First-principles data

Q: What does r²SCAN+U give for CsHgFeF6 [F-43m]?
A: The largest atomic moment is 4.08 μB, the magnetisation is 0.00 T and the lead of parallel spins over the best other order is -17.4 meV per magnetic atom.

Task: estimate the DFT (r2SCAN) result for KBaLaTeO₆ [P2₁].
Answer: formation energy -2.4 eV/atom

Q: What does DFT (r2SCAN) give for Lu₂YFe₃Al₃ intermetallic [R3̄m]?
A: The density is 7.11 g/cm³, the energy above competing phases is 21 meV/atom, the cohesive energy is 4.48 eV/atom and the states at Fermi level is 0.49 per eV per atom.

Q: What does DFT (r2SCAN) give for defect pyrochlore CsTaTeO₆ [Imma]?
A: The density is 6.49 g/cm³ and the cohesive energy is 5.28 eV/atom.

Task: estimate the r²SCAN+rVV10 result for Bi₂Sc₂Hf₃S₁₂ (bismuth scandium hafnium sulfide) [P1].
Answer: density 5.27 g/cm³ and cohesive energy 5.22 eV/atom

Q: What does DFT (r2SCAN) give for CoNi₅Cu intermetallic [Cm]?
A: The density is 9.25 g/cm³, the energy above competing phases is 45 meV/atom, the cohesive energy is 4.52 eV/atom and the states at Fermi level is 1.02 per eV per atom.

Task: estimate the DFT (PBE) result for MgZn2-type BaMg₂.
Answer: shear modulus 13 GPa and Young's modulus 32 GPa

Q: What does r²SCANh give for M'-lutetium tantalate [P2/c]?
A: The theoretical band gap is 5.6 eV.

Q: What does r²SCAN, harmonic give for rubidium tetrafluoroborate (RbBF₄) [R3m]?
A: The lowest optical phonon at Γ (negative if imaginary) by r2SCAN is 59 cm⁻¹, the highest phonon at Γ without the LO shift by r2SCAN is 1063 cm⁻¹, the lowest phonon among the waves that double the cell (negative if imaginary) by r2SCAN is 8 cm⁻¹, the most imaginary phonon (negative, or 0 if there is none) by r2SCAN is 0 cm⁻¹, the top of the phonon spectrum by r2SCAN is 1148 cm⁻¹ and the mean phonon frequency by r2SCAN is 384 cm⁻¹.

Task: estimate the DFT (r2SCAN) result for Ta₃Nb₂IrB₂ (tantalum niobium iridium boride) [Amm2].
Answer: volume 14 Å³/atom

Q: What does r²SCAN+D4 give for thionyl fluoride (SOF₂) [P2₁]?
A: The magnetic moment is 0.0 μB/atom.

Q: What does r²SCANh give for ZnBe₂MoN₄ (zinc beryllium molybdenum nitride) [P4̄2m]?
A: The magnetic moment is 0.0 μB/atom.

Task: estimate the DFT (PBE) result for BaLaScO₄ (barium lanthanum scandium oxide) [Aem2].
Answer: theoretical least direct gap 3.65 eV

Task: estimate the DFT (r2SCAN) result for Li₅CuTe₃ (lithium copper telluride) [P3m1].
Answer: electronic permittivity by r2SCAN 5.64

In the lab, Mn2CrSbO6 (P21/c) shows an ordered moment of 4.8 μB (for Mn, 2 K, neutron powder diffraction).
Q: What does r²SCAN+rVV10 give for Mn₂CrSbO₆ [R3]?
A: The largest atomic moment is 4.09 μB, the magnetisation is 0.00 T and the lead of parallel spins over the best other order is -51 meV per magnetic atom.

In the lab, MgSnN2 (alloy, Fm-3m) shows a band gap of 2.3 eV.
Q: What does r²SCANh give for magnesium tin nitride (MgSnN₂) [Pna2₁]?
A: The theoretical band gap is 2.3 eV.

Q: What does an optimally tuned hybrid (PBE-based, with a spin-orbit correction) give for LiInS2 [Cm]?
A: The theoretical excess of the least direct gap over the band gap, by the optimally tuned hybrid is 0.00 eV.

Q: What does r²SCAN+rVV10 give for B3Se2S3I4 [P2/m]?
A: The magnetic moment is 0.0 μB/atom.

Q: What does DFT (PBE) give for LaRu₂Si₂ (lanthanum ruthenium silicide) [I4/mmm]?
A: The bulk modulus is 123 GPa.

Q: What does DFT (PBEsol) give for CaLuPd₆Ge (calcium lutetium palladium germanide) [R3m]?
A: The formation energy is -0.7 eV/atom.

Task: estimate the a test of r²SCAN+U's magnetic order (no splitting calculated) result for Y₂MnFeO₆ (yttrium manganese iron oxide) [P31m].
Answer: mean altermagnetic splitting in HSE06 0.000 eV

Task: estimate the r²SCAN+rVV10 result for Rb₂SbBrCl₄ [P1].
Answer: density 3.38 g/cm³, energy above competing phases 20 meV/atom and cohesive energy 3.03 eV/atom

Task: estimate the HSEsol result for K₂BrCl [Cm].
Answer: theoretical least direct gap 5.75 eV and density 2.44 g/cm³

Q: What does r²SCAN+U+rVV10 give for manganese monochloride (MnCl) [P3̄m1]?
A: The magnetic moment is 0.0 μB/atom.